Calculated properties

ferrosilite (ferrous metasilicate) in Pbca, No. 61
functional: r²SCAN
lattice constant a: 5.242 Å
lattice constant b: 18.509 Å
lattice constant c: 9.027 Å
observed: a = 5.239, b = 18.417, c = 9.073 Å (diffraction, on the paper's own axes)

heazlewoodite (nickel subsulfide)
functional: r²SCAN-L
lattice constant a: 5.719 Å
lattice constant c: 7.102 Å
observed: a = 5.731, c = 7.119 Å (diffraction)

Sr(OH)2 in Pnma
functional: rVV10
lattice constant a: 9.903 Å
lattice constant b: 3.927 Å
lattice constant c: 6.063 Å

orthorhombic diniobium carbide (Nb2C) in Pnma, No. 62
functional: r²SCAN
lattice constant a: 10.967 Å
lattice constant b: 3.092 Å
lattice constant c: 4.974 Å

orthorhombic CaMn2O4 in Pbcm, No. 57
functional: LDA
lattice constant a: 3.105 Å
lattice constant b: 9.608 Å
lattice constant c: 9.498 Å
observed: a = 3.147, b = 9.953, c = 9.672 Å (20 K, diffraction, on the paper's own axes)

rocksalt lanthanum monosulfide in Fm-3m, No. 225
functional: PBEsol
lattice constant a: 5.805 Å
observed: a = 5.85 Å

rocksalt calcium oxide in Fm-3m, No. 225
functional: optB86b-vdW
lattice constant a: 4.786 Å
observed: a = 4.81 Å (cubic, powder, 298 K, X-ray diffraction)

perovskite YTiO3
functional: revTPSS
lattice constant a: 5.720 Å
lattice constant b: 7.598 Å
lattice constant c: 5.300 Å
observed: a = 5.672 Å (295 K, X-ray diffraction, on the paper's own axes)

orthorhombic NaGe3P3 in Pmc2_1, No. 26
functional: PBEsol
lattice constant a: 3.612 Å
lattice constant b: 8.374 Å
lattice constant c: 10.308 Å
observed: a = 3.628, b = 8.407, c = 10.332 Å (93 K, diffraction, on the paper's own axes)

CaCl2-type calcium bromide
functional: vdW-DF3-opt2
lattice constant a: 6.479 Å
lattice constant b: 6.884 Å
lattice constant c: 4.283 Å
observed: a = 6.584, b = 6.871, c = 4.342 Å (diffraction, on the paper's own axes)

RbCuZrS3 in Cmcm
functional: rev-vdW-DF2
lattice constant a: 3.751 Å
lattice constant b: 14.534 Å
lattice constant c: 9.783 Å
observed: a = 3.76 Å (single crystal, 293 K, single-crystal X-ray diffraction, on the paper's own axes)

HgTe in F-43m
functional: OFR2
lattice constant a: 6.516 Å
observed: a = 6.46 Å (sphalerite, 298 K)

sphene (calcium titanium silicate) in C2/c, No. 15
functional: optB86b-vdW
lattice constant a: 6.568 Å
lattice constant b: 8.724 Å
lattice constant c: 7.040 Å
interaxial angle β: 113.68 °

orthorhombic BaV2O5(SeO3) in Pnma, No. 62
functional: LAK
lattice constant a: 14.090 Å
lattice constant b: 5.406 Å
lattice constant c: 9.059 Å
observed: a = 13.929, b = 5.379, c = 8.985 Å (296 K, diffraction, on the paper's own axes)

orthorhombic Cd4P2I3 in Pbca, No. 61
functional: LDA
lattice constant a: 12.315 Å
lattice constant b: 12.791 Å
lattice constant c: 12.429 Å
observed: a = 12.654, b = 12.89, c = 12.725 Å (diffraction, on the paper's own axes)

cubic sodium chlorate
functional: vdW-DF-cx
lattice constant a: 6.617 Å
observed: a = 6.55 Å (NaClO3 type)

hexagonal Sc5Ga3 in P6_3/mcm, No. 193
functional: rVV10
lattice constant a: 8.114 Å
lattice constant c: 5.931 Å
observed: a = 8.067, c = 6.036 Å (Si3Mn5 type)

rhombohedral bismuth triiodide
functional: r²SCANh
lattice constant a: 7.682 Å
lattice constant c: 21.727 Å
observed: a = 7.525, c = 20.703 Å (trigonal layered)

α-MgH2 in P42/mnm
functional: revPBE+D3
lattice constant a: 4.392 Å
lattice constant c: 2.985 Å
observed: a = 4.517, c = 3.021 Å (rutile, 298 K)

trigonal Cs3Bi2I6Cl3 in P-3m1, No. 164
functional: AM05
lattice constant a: 8.334 Å
lattice constant c: 10.258 Å
observed: a = 8.244, c = 10.034 Å (trigonal layered <111> halide perovskite, 300 K, synchrotron powder XRD refinement)

chalcopyrite magnesium silicon phosphide
functional: vdW-DF2
lattice constant a: 5.776 Å
lattice constant c: 10.554 Å
observed: a = 5.721 Å (chalcopyrite, 298 K)

Ca5(BO3)3F in Cm
functional: PBE
lattice constant a: 8.186 Å
lattice constant b: 16.214 Å
lattice constant c: 3.569 Å
interaxial angle β: 100.76 °
observed: a = 8.129, b = 16.051, c = 3.539 Å (diffraction structure determination, on the paper's own axes)

Ti2GaN MAX phase
functional: LAK
lattice constant a: 3.021 Å
lattice constant c: 13.418 Å
observed: a = 3 Å

cubic Laves phase ZrCo2
functional: vdW-DF2
lattice constant a: 7.042 Å
observed: a = 6.935 Å (MgCu2 type)